formula  space group  lab value  functional  remark  result
TaCs3S4  I-43m, cubic  -  r2SCAN with spin-orbit coupling  -  r²SCAN valence-band split-off gap Δso 0.031 eV; valence-band-edge spin splitting calculated with r²SCAN 0.000 meV; r2SCAN spin splitting at the conduction band minimum 1 meV; valence-band-edge valley splitting calculated with r²SCAN 0.000 meV
CoBO3  R-3c  -  r2SCAN meta-GGA  -  net magnetic moment μ 0.0 μB per atom
BeBa3O3Te  R-3c, rhombohedral  -  DFT (PBE)  -  volume 24 A^3/atom
Ga3Cu2Ni8Mn3  P4/mmm, tetragonal  -  r2SCAN meta-GGA  -  density 8.61 g/cm^3; crystal binding energy relative to isolated atoms 4.23 eV atom⁻¹; DOS at the Fermi level 0.411 per eV per atom
Al2OsMo  P4mm, tetragonal  -  DFT (PBE)  -  density 9.70 g/cm^3; energy above the convex hull of competing phases 114 meV/atom; crystal binding energy relative to isolated atoms 5.70 eV atom⁻¹; DOS at the Fermi level 0.18 per eV per atom
Mn2Ti  Fd-3m, cubic  -  DFT (PBE)  -  bulk modulus B0 198 GPa
cryolite-type VNa3F6  -  volume 12.56 Å³/atom (diffraction)  r2SCAN+U  -  volume 12 A^3/atom
FeLu2Li2O5  C2/m, monoclinic  -  r2SCAN+U  -  net magnetic moment μ 0.0 μB per atom
NaBr·H2O  Pmma  -  r2SCAN+rVV10  -  rigidity modulus 9 GPa; Young's modulus 25 GPa
PdAg2Br4  P21/c, monoclinic  -  HSE06 hybrid DFT  -  calculated VBM–CBM gap 1.8 eV
BiO2  C2/c, monoclinic  -  derived from G0W0@HSE06  -  G0W0 correction to the HSE06 band gap 0.50 eV
AgNaK2F6  Fm-3m, cubic  -  r2SCAN meta-GGA  -  volume 15 A^3/atom
CaMg2Mn6P6  P-3m1  -  r2SCAN+rVV10  -  density 3.73 g/cm^3; energy above the convex hull of competing phases 19 meV/atom; crystal binding energy relative to isolated atoms 3.95 eV atom⁻¹
SbI3Br2Cl6  P-1  -  optB86b-vdW  -  volume 33 A^3/atom
Fe2OCl4  Pmmn, orthorhombic  -  r2SCAN meta-GGA  -  formation energy -1.2 eV atom⁻¹
Ga2U2Te  R-3m, rhombohedral  -  DFT (PBE)  -  density 10.03 g/cm^3; energy above the convex hull of competing phases 103 meV/atom; crystal binding energy relative to isolated atoms 4.29 eV atom⁻¹; DOS at the Fermi level 1.41 per eV per atom
Tc2Ti2Ba3O11  P2/m, monoclinic  -  r2SCAN+U  -  formation energy -2.9 eV atom⁻¹
LaClF2  Cmcm, orthorhombic  -  DD-r2SCANH with spin-orbit coupling  -  lowest direct band-to-band transition energy minus band gap in DD-r2SCANH 0.08 eV
Ru2Rb3O8  R-3m, rhombohedral  -  r2SCAN meta-GGA  the magnetic order is undecided  maximum local magnetic moment 0.59 μ_B; magnetic polarization J 0.15 T; spin polarization ratio at the Fermi energy (absolute value) 100 %; magnetic energy difference ΔE = E_other − EFM (lowest-energy other order) 1 meV per magnetic atom
Al4NiSc  Cmcm, orthorhombic  -  r2SCAN meta-GGA  -  formation energy -0.5 eV atom⁻¹
β-NaN3  -  density 1.846 g/cm³ (F5_1, trigonal)  r2SCAN meta-GGA  -  density 1.88 g/cm^3; energy above the convex hull of competing phases -18 meV/atom; crystal binding energy relative to isolated atoms 3.99 eV atom⁻¹
ZnIrHfLu  P4/nmm, tetragonal  -  r2SCAN meta-GGA  -  rigidity modulus 49 GPa; Young's modulus 130 GPa
Co2YC2  P63/mmc, hexagonal  -  r2SCAN meta-GGA  -  bulk modulus B0 210 GPa
ThLiNF2  I41/amd, tetragonal  -  HSE06 hybrid DFT  -  calculated minimum vertical gap between the valence and conduction bands 3.91 eV